Cu3Au-type HfIr3, under +2.25% shear between [001] and [110]
functional: PBEsol
remark: without LO-TO splitting
highest zone-center phonon frequency: 182 cm⁻¹

alpha-cristobalite SiO2, +1% biaxial strain parallel to (001)
functional: r2SCAN
remark: without LO-TO splitting
highest zone-center phonon frequency: 1207 cm⁻¹
experiment: unstrained SiO2 (P41212): highest zone-centre phonon 1196 cm⁻¹ (powder, infrared spectroscopy)

NaSr2AgCl6 in R3, rhombohedral
functional: PET-OMAD-S (machine-learned potential)
remark: without LO-TO splitting
highest zone-center phonon frequency: 214 cm⁻¹

Sn2Sc2S5 in P-3m1, trigonal
functional: r2SCAN+rVV10
remark: without LO-TO splitting
highest zone-center phonon frequency: 337 cm⁻¹

VMnGa2 in F-43m, cubic
functional: HSE06
remark: doubtful: a missing or small moment may come from starting with too little spin, or none; without LO-TO splitting
highest zone-center phonon frequency: 257 cm⁻¹

PdCd2 in P-3m1, trigonal
functional: SevenNet-0 (machine-learned potential)
remark: without LO-TO splitting
highest zone-center phonon frequency: 156 cm⁻¹

Sn4STe3 in R-3m, rhombohedral, -1% axial strain in the [11-20] direction
functional: r2SCAN
remark: without LO-TO splitting
highest zone-center phonon frequency: 182 cm⁻¹

Ba2ZrTaO6 in Fm-3m, cubic
functional: PBEsol
remark: without LO-TO splitting
highest zone-center phonon frequency: 769 cm⁻¹